Computed values

When Ca2 Hf1 O4 (space group Pbam) is calculated with DFT (r2SCAN), the formation energy from the elements is -3.60 eV/atom.
We ran DFT (PBE) on Co3 Cu2 Ni3 (space group P4mm) and found that its formation energy from the elements is 0.09 eV/atom.
We ran SCAN on thallium thiogallate (space group P3m1) (remark: doubtful: it includes the strain energy of another functional's geometry) and found that its formation energy from the elements is -0.46 eV/atom.
When Mo1 Re1 Se4 (space group Cm) is calculated with rev-vdW-DF2, the formation energy from the elements is -0.40 eV/atom.
When Cr2 Cu1 Se4 (space group Fd-3m) is calculated with SevenNet-l3i5 (machine-learned potential), the formation energy from the elements is -0.50 eV/atom.
We ran SCAN on H2 Ni1 O2 (space group P3m1) (remark: not the ground state; doubtful: it includes the strain energy of another functional's geometry) and found that its formation energy from the elements is -0.94 eV/atom. Measurements on H2 Ni1 O2 (C6 type, P-3m1) find a formation enthalpy of -128.6 kcal/mol (298 K).
When ordered Zr0.75Ti0.25O2 (space group Pmm2) is calculated with DFT (PBEsol), the formation energy from the elements is -3.39 eV/atom.
When BaLu2Ta (space group P-6m2) is calculated with DFT (PBEsol), the formation energy from the elements is 0.45 eV/atom.
We ran DFT (LDA) on plumbous oxide (space group Cmce) (remark: doubtful: it includes the strain energy of another functional's geometry) and found that its formation energy from the elements is -1.17 eV/atom. Measurements on PbO (α, red, tetragonal, P4/nmm) find a formation enthalpy of -218.99 kJ/mol (298.15 K).
When L1₁-ordered PtCu is calculated with DFT (PBE) (remark: doubtful: it includes the strain energy of another functional's geometry), the formation energy from the elements is -0.14 eV/atom.
We ran DFT (r2SCAN) on ordered WS0.5Se1.5 (space group P-3m1) (remark: doubtful: it includes the strain energy of another functional's geometry) and found that its formation energy from the elements is -0.66 eV/atom.
We ran DFT (r2SCAN) on 4H-carborundum (space group P63mc) (initially P63mc, polymorph 2) and found that its formation energy from the elements is -0.35 eV/atom. In the lab, it shows a formation enthalpy of -66.6 kJ/mol, or -0.345 eV/atom (4H).
When HgCuO (space group Cmme) is calculated with DFT (PBEsol), the formation energy from the elements is -0.18 eV/atom.
We ran DFT (PBE) on MnCoPt3Ni3 (space group P-4m2) and found that its formation energy from the elements is -0.17 eV/atom.
We ran DFT (LDA) on Mg4 O7 Zn3 (space group R-3m) (remark: doubtful: it includes the strain energy of another functional's geometry) and found that its formation energy from the elements is -2.29 eV/atom.
We ran RPBE on Ir2 Nb1 O8 Ti1 (space group Cmmm) (remark: doubtful: it includes the strain energy of another functional's geometry) and found that its formation energy from the elements is -1.63 eV/atom.
When As6 Ca5 Ga2 (space group Pbam) is calculated with DFT (r2SCAN), the formation energy from the elements is -1.13 eV/atom.
When Ge2 O8 Si1 Zr1 (space group Amm2) is calculated with DFT (r2SCAN), the formation energy from the elements is -2.38 eV/atom.
We ran DFT (r2SCAN) on LaYO3 (space group P3m1) (remark: doubtful: it includes the strain energy of another functional's geometry) and found that its formation energy from the elements is -3.71 eV/atom.
When cupric telluride (space group Fm-3m) is calculated with DFT (PBE), the formation energy from the elements is 0.02 eV/atom. When CuTe (Pmmn) is measured, the formation enthalpy is -0.1223 eV/atom (powder, 298 K, emf).
When Ga1 Pb11 V12 Zr2 (space group P-6m2) is calculated with DFT (PBE), the formation energy from the elements is 0.14 eV/atom.
When Al3 La1 Pt1 (space group I4mm) is calculated with PET-MAD-S 1.6 (machine-learned potential), the formation energy from the elements is -0.94 eV/atom.
We ran DFT (PBEsol) on Ag3 Cu2 Ni1 Pb2 (space group Amm2) and found that its formation energy from the elements is 0.19 eV/atom.
We ran DFT (PBE) on Ba3 O8 Sr1 Ti2 (space group Amm2) (remark: doubtful: it includes the strain energy of another functional's geometry) and found that its formation energy from the elements is -2.95 eV/atom.